First-principles data

Sc2In3BN6 (space group Cm) was studied in LDA, where its theoretical band gap equals 0.85 eV.

trigonal Nb₂TaC₃ (space group P3̄m1) (+1.6% biaxial strain in the (0001) plane) was studied in PBE, where its strain normal to the (0001) plane equals -1.140 %.

Within LDA, Li2TaNbO6 (space group C2) (+2% biaxial strain in the (100) plane) (remark: doubtful) is found to have a mean electron mass of 2.96 m_e.

Within SevenNet-0 (machine-learned potential), 2H-GaAs is found to have a shear modulus (Hill average) of 26.86 GPa, a Young's modulus (Hill average) of 69.85 GPa, an energy relative to the zinc blende structure of 0.93 meV/atom, a Poisson's ratio (Hill average) of 0.300, a Vickers hardness (empirical estimate) of 4.057 GPa and a longitudinal speed of sound in a polycrystal of 4.318 km/s. As measured, GaAs (F-43m) has a Young's modulus of 118 GPa, a Poisson's ratio of 0.24, a Knoop hardness of 750 kgf/mm², or 7.35 GPa (300 K) and a longitudinal speed of sound of 5.09 km/s (298 K). As measured, GaAs (zincblende, F-43m) has a shear modulus of 48.8 GPa (isotropic polycrystal average).

monoclinic Al₅InP₆ (space group Cm) (on the lattice of GaAl5P6) was studied in PBE+D3(BJ), where its hole mass (harmonic mean over directions) equals 0.428 m_e.

ferroelectric orthorhombic HfO₂ was studied in GW (G0W0@PBE), where its theoretical band gap equals 6.02 eV. In experiments on HfO2 (P21/c), the band gap is 5.9 eV.

Within r2SCAN, tetragonal Mo₂InAgO₈ (space group I4̄) (remark: doubtful: it includes the strain energy of another functional's geometry) is found to have an energy of formation of -1.83 eV/atom.

L12-ordered Fe₃Pt was studied in EAM (force field) (remark: without LO-TO splitting), where its top optical phonon equals 262 cm-1.

Within LDA, cubic CoNb (space group Pm3̄m) is found to have a density of states within about 0.4 eV of the Fermi level of 1.439 states/eV per atom and a largest spin moment on one atom of 0.678 μB.

rhombohedral Co₂CrTiSb₂ (space group R3m) (+1.5% uniaxial strain along [11-20]) was studied in vdW-DF, where its net moment equals 0.33 μB/atom.

An isolated sheet of Sn₂HfS₆ was studied in PBE, where its energy of formation equals -0.75 eV/atom.

Within HSEsol, tetragonal ordered Sc₀.₂₅Ga₀.₂₅Al₀.₅N (space group P4/mmm) is found to have a theoretical smallest direct gap of 1.880 eV.

monoclinic Nb₂WHfN₄ (space group P2/m) was studied in PET-OMat-S (machine-learned potential), where its volume equals 11.0 Å³/atom.

Within PBEsol, rhombohedral AlFeO₃ (space group R32) (at 4 GPa) is found to have a lowest optical phonon at the zone centre (negative if imaginary) of 216.7 cm⁻¹.

LuNi2B2Ge (space group I4/mmm) was studied in PBEsol, where its density of states within about 0.2 eV of the Fermi level equals 0.355 states/eV per atom, its Drude plasma energy (mean over directions) equals 4.811 eV, its Drude plasma energy (in the basal plane) equals 4.702 eV, its Drude plasma energy (along c) equals 5.021 eV, its resistivity times mean free path, ρλ (mean over directions) equals 12.57 10⁻¹⁶ Ω m² and its resistivity times mean free path, ρλ (in the basal plane) equals 13.50 10⁻¹⁶ Ω m².

Within PBEsol, monoclinic PbSi₃C₂Ge₂ (space group Pm) (at 20 GPa) is found to have a volume of 13.8 Å³/atom.

rhombohedral ordered NaTa₀.₅Nb₀.₅O₃ (space group R3) (+1.5% biaxial strain in the (0001) plane, other dimensions held) was studied in PBE0@PBE, where its theoretical band gap equals 6.87 eV.

Within LDA, rhombohedral MgGeN₂ (space group R3m) is found to have a mean electron mass of 0.14 m_e.

hexagonal SnMoSe₄ (space group P6̄m2) was studied in vdW-DF-cx, where its volume equals 22.7 Å³/atom.

Within PBEsol, tetragonal TaSbO₅ (space group I4mm) (at 2 GPa) (remark: doubtful) is found to have a hole mass (harmonic mean over directions) of 1.444 m_e.

Within PET-OMat-S (machine-learned potential), CoNiSi2 (space group Pmn21) is found to have a volume of 11.9 Å³/atom.

Within r2SCAN+D3(BJ), trigonal SnZrSSe₃ (space group P3m1) (-1.2% biaxial strain in the (0001) plane) is found to have a hole mass (harmonic mean over directions) of 0.518 m_e, an energy relative to the unstrained cell of 3.459 meV/atom and a mean in-plane stress, positive in tension of -1.823 GPa.

Within PBEsol, tetragonal Zr₂PbSrO₆ (space group I4̄2m) is found to have a density of 6.876 g/cm³, a mean distance to the nearest neighbour of 2.193 Å, a lattice constant a of 5.758 Å, a lattice constant c of 8.352 Å and a mean distance from the Zr site to its 6 nearest neighbours of 2.090 Å.

monoclinic Fe₂LiP₂O₈ (space group Cm) was studied in PBE+U, where its largest spin moment on one atom equals 4.340 μB.